DFT results

According to r²SCAN+rVV10, K3TaTe2Se2 [Fmm2] has a theoretical band gap of 1.8 eV.

According to an optimally tuned hybrid with spin-orbit coupling, Ba3La4O9 [R3] has a theoretical band gap of 5.0 eV.

Experiment gives Ga2Se3 (phase not stated) a band gap of 1.9 eV. According to HSE, Ga2Se3 [R-3m] has a theoretical band gap of 0.1 eV.

At the HSE level, Li2Pb2S3 [C2/m] shows a theoretical band gap of 1.3 eV.

According to r²SCAN+rVV10, BaPdAuBi2 [P21/m] has a theoretical band gap of 0.0 eV.

According to HSE, La2ReO5 [I4/m] has a theoretical band gap of 2.1 eV.

In the lab, TlInSe2 (I4/mcm) shows a band gap of 1.22 eV (single crystal, 300 K, indirect). According to HSE, tetragonal TlInSe2 [I4/mcm] has a theoretical band gap of 1.2 eV.

At the G0W0 with spin-orbit coupling level, Hg3In2Se5S [R3] shows a theoretical band gap of 1.0 eV.

According to HSE, Ba3Ga4O9 [P-1] has a theoretical band gap of 4.7 eV.

At the an optimally tuned hybrid with spin-orbit coupling level, K2CuP [Cmcm] shows a theoretical band gap of 2.2 eV.

As measured, AgCd2GaS4 (Pmn21) has a band gap of 2.28 eV (single crystal, 297 K, optical absorption edge). According to HSE, AgCd2GaS4 [Pmn21] has a theoretical band gap of 2.2 eV.

According to r²SCAN+rVV10, ordered In0.5Ga0.5Bi [I-42d] has a theoretical band gap of 0.0 eV.

At the r²SCAN level, Fe2CrGe [Fm-3m] shows a theoretical band gap of 0.0 eV.

According to HSE, CaSn4Te5 [I4/mmm] has a theoretical band gap of 0.5 eV.

According to an optimally tuned hybrid with spin-orbit coupling, CsLaCdS3 [Cmcm] has a theoretical band gap of 4.4 eV.

At the HSE level, GdBN2 [R-3c] shows a theoretical band gap of 3.4 eV.

At the r²SCANh level, InAsTe3 [P21/m] shows a theoretical band gap of 0.3 eV.

Experiment gives CaTa2O6 (phase not stated) a band gap of 4.0 eV. At the HSE level, CaTa2O6 [Pnma] shows a theoretical band gap of 5.2 eV.

According to DD-RSH-CAM with spin-orbit coupling, Cu4Mo5O17 [P-1] has a theoretical band gap of 2.2 eV.

At the DD-r²SCANH with spin-orbit coupling level, ZnAl2GeN4 [I-42m] shows a theoretical band gap of 5.0 eV.

According to HSE, MgZrO3 [R-3] has a theoretical band gap of 6.2 eV.

According to HSE, Zn2SnSiAs4 [I-4] has a theoretical band gap of 1.4 eV.

According to G0W0 with spin-orbit coupling, Zr3SnO8 [P1] has a theoretical band gap of 5.5 eV.

According to HSE, Li5AlSi2O8 [Pc] has a theoretical band gap of 7.0 eV.